Crystal, Symmetry, System, Theory, Remark, Result, expt.
Cu3NiSc4, P4/mmm, "neutral Ni-on-Cu antisite defect (site 2 of 2), calculated in a cell of 32 atoms", r²SCAN, -, average DOS within approximately ±0.4 eV of the Fermi level 0.700 states/eV per atom, -
(010) TlSbO4 surface, Cmmm, film thickness 10.8 Å, SOGGA, -, calculated E_g^dir 0.342 eV, -
ordered Ti5Ge1.5Si1.5, P-62m, "Ga incorporated on the Si sublattice, 1 of 6 replaced", TM, doubtful: it includes the strain energy of another functional's geometry, energy of substitution 0.9 eV, -
Ga2In3Sc3N8, C2/m, "neutral In vacancy (site 1 of 2), 48-atom simulation cell, with respect to the elemental phases", r2SCAN+rVV10, doubtful: it includes the strain energy of another functional's geometry, ΔE_f 4.8 eV, -
Hf2GaN, R-3m, "Zr substituting for Hf, 1 in 14", r2SCAN+rVV10+SOC, -, average DOS within approximately ±0.4 eV of the Fermi level 0.329 states/eV per atom, -
CoFe6, R-3m, "neutral Fe vacancy (next to 8 Fe), calculated in a cell of 28 atoms", HSE03, -, average DOS within approximately ±0.4 eV of the Fermi level 0.416 states/eV per atom; spin polarisation of the electronic states near the Fermi level -47.86 %; total spin moment m_s of the cell 71.52 μB; maximum local spin moment 3.104 μB, -
Ni3Fe, P4/nmm, "Pd substituting for Ni (site 1 of 3), 8.33% Pd", GGA-PBEsol, -, average DOS within approximately ±0.4 eV of the Fermi level 1.310 states/eV per atom; spin polarisation of the electronic states near the Fermi level -47.03 %; total spin moment m_s of the cell 17.07 μB; maximum local spin moment 2.486 μB, -
Cu4NiPd, -, "film, in (110) orientation,, ~9 Å thick, outermost Cu replaced by Au", r²SCAN, -, calculated electronic band gap 0.0 eV, -
(001) Ga3Co4Hf2 surface, C2/m, film thickness 7.8 Å, GGA-PBEsol, -, vacuum work function 5.0 eV, -
(110) Au4PtSc5 surface, P4/mmm, film thickness 4.7 Å, vdW-DF-cx, doubtful, average DOS within approximately ±0.2 eV of the Fermi level 0.949 states/eV per atom, -
inverse spinel magnesium indium oxide, Imma, "Pb incorporated on the In sublattice (6-fold site), 1 of 8 replaced", DFT-LDA, doubtful: it includes the strain energy of another functional's geometry, energy of substitution 2.3 eV, -
(11-20) WAl2O6 surface, P-31m, film thickness 7.2 Å, HLE17, doubtful: the cell's symmetry or starting geometry may have kept it from a lower structure, E_vac − E_CBM 6.9 eV, -
L12 Ni3Ge, -, "Bi incorporated on the Ge sublattice, 1 of 8 replaced", HSE12s, -, average DOS within approximately ±0.4 eV of the Fermi level 0.362 states/eV per atom, -
Y3Fe2Ge7, P2/m, -, GGA-PBEsol, -, average DOS within approximately ±0.4 eV of the Fermi level 0.570 states/eV per atom, -
InGa2P2Sb, Cm, "neutral Sb-on-In antisite, 36-atom cell, from the pure elements", WC, doubtful: it includes the strain energy of another functional's geometry, ΔE_f 1.8 eV, -
ordered In0.25Ga0.75Se, Pmm2, "I incorporated on the Se sublattice (site 2 of 4), 1 of 16 replaced", N12, -, calculated maximum gap around the Fermi energy 0.643 eV; calculated gap between the highest occupied and lowest unoccupied levels 0.000 eV, -
Ni4Ta5P4, P-1, "Al incorporated on the Ni sublattice, 1 of 8 replaced", r²SCAN, -, a-axis length 3.508 Å; lattice parameter b 7.279 Å; lattice parameter c 7.197 Å; average distance from the dopant site to its 3 nearest neighbors 2.412 Å; relative change in mean atomic volume 0.975 %, -
AlB7P6As2, P3m1, "neutral interstitial B, calculated in a cell of 48 atoms", r²SCAN, -, average DOS within approximately ±0.4 eV of the Fermi level 0.101 states/eV per atom, -
rock-salt lead telluride, Fm-3m, -, r2SCAN+rVV10, -, calculated maximum gap around the Fermi energy 1.015 eV; calculated gap between the highest occupied and lowest unoccupied levels 1.015 eV, band gap = 0.32 eV (direct)
cubic lanthana, Ia-3, "Mo incorporated on the La sublattice (site 1 of 2), 1 of 16 replaced", HSE, doubtful, calculated maximum gap around the Fermi energy 2.373 eV, "La2O3 (C-form, Ia-3): optical gap = 5.6 eV (film, onset of strong absorption, UV absorption edge)"
(100) Ni4YSb2 surface, P42/mnm, film thickness 3.7 Å, GGA-PBEsol, -, surface energy 1.5 J/m^2, -
Pt4MoVSi6, Pm, "neutral Si vacancy (site 5 of 6), 24-atom simulation cell, with respect to the elemental phases", MACE-MPA-0 (machine-learned potential), -, ΔE_f 2.0 eV, -
(001) ordered Ge0.25Si0.75 surface, Pmmn, "hydrogen-terminated film, 21.9 Å thick", GGA-PBEsol, doubtful: the cell's symmetry or starting geometry may have kept it from a lower structure, γ (relative to bulk and molecular H2) 0.570 J/m^2, -
L21 InCu2Ho, -, -, GGA-PBEsol, -, a-axis length 6.536 Å; mass density 9.677 g/cm³; nearest-neighbor distance averaged over all atoms 2.830 Å; shortest interatomic contact 2.830 Å, a = 6.576 Å (diffraction)